- FeRuZrSi (F4̄3m, #216): DFT-HSE06 calculated minimum direct band gap 1.706 eV, harmonic mean of the directional hole effective masses 0.294 m0, isotropic shear modulus μ (Hill approximation) 129.5 GPa, Young's modulus (Voigt–Reuss–Hill average) 326.7 GPa, single-crystal elastic constant C11 413.9 GPa, single-crystal elastic constant C12 135.4 GPa
- MgRb₂GeTe₄ (I4̄2m, #121), +1.6% isotropic strain within the (100) plane: DFT-r2SCAN lowest q = 0 optical phonon frequency ν_opt (minus sign if imaginary) 45.49 cm⁻¹
- 6R-PbI₂ (R3̄m, #166): r2SCAN+rVV10 (remark: without LO-TO splitting) highest optical phonon frequency at Γ 114 cm⁻¹ [measured: PbI2 (P-3m1): highest zone-centre phonon = 93.97 cm⁻¹ (film, Raman spectroscopy)]
- TlMgAsCl₆ (P312, #149): rVV10+SOC (remark: without LO-TO splitting) highest optical phonon frequency at Γ 288 cm⁻¹
- Pt₃Ir (I4/mmm, #139): r2SCAN+rVV10 V/N 14.8 Å^3/atom
- Bi₂AgCuO₄ (C2/m, #12): DFT-HSE06 ω_max(Γ) of the simulation cell 645.1 cm⁻¹, E_mix (ref. CuBiO₂ and AgBiO₂, both C2/m) 0.537 meV per atom
- In₂AgNiPd (P3m1, #156): DFT-PBEsol DOS within ~0.2 eV of EF 0.533 states/eV per atom, isotropic shear modulus μ (Hill approximation) 36.16 GPa, Young's modulus (Voigt–Reuss–Hill average) 98.31 GPa, single-crystal elastic constant C11 167.8 GPa, single-crystal elastic constant C12 102.6 GPa, single-crystal elastic constant C13 74.96 GPa
- LiHfIrSn (F-43m): DFT (LDA) (remark: without LO-TO splitting) highest optical phonon frequency at Γ 402 cm⁻¹
- Ra2YSbO6 (Immm), on the lattice of Ra2YBiO6: HSE06+BSE exciton binding energy (lowest direct state) 0.644 eV, BSE refractive index at 589 nm 2.077
- MgB₂SeS₃ (Cm, #8), +0.75% isotropic strain within the (100) plane: DFT-HSE06 maximum first-shell Mg–neighbour separation r_max 2.680 Å, strain perpendicular to the (100) plane -0.291 %
- Zn₂HgBeMg₂S₆ (C2, #5): DFT-PBEsol static εr 9.3
- orthorhombic OsB2 (Pmmn), -2% biaxial strain in the (001) plane: DFT-PBEsol V/N 8.8 Å^3/atom [measured: unstrained OsB2 (Pmmn): volume = 9.14 Å³/atom (diffraction)]
- TaHf₃CN₃ (Pmmm, #47): MS0 DOS within ~0.2 eV of EF 0.292 states/eV per atom
- A15 Cr₃Si, -1.2% isotropic strain within the (110) plane: DFT-PBEsol DOS within ~0.2 eV of EF 0.651 states/eV per atom, total energy per atom referenced to zero strain 5.484 meV per atom, ⟨σ∥⟩ (tension positive) -6.764 GPa
- Au₂Na₄PAs (Amm2, #38): DFT-r2SCAN harmonic mean of the directional hole effective masses 0.436 m0
- Zn₃Hg₂CdS₆ (Pmm2, #25): TASK calculated energy gap 2.00 eV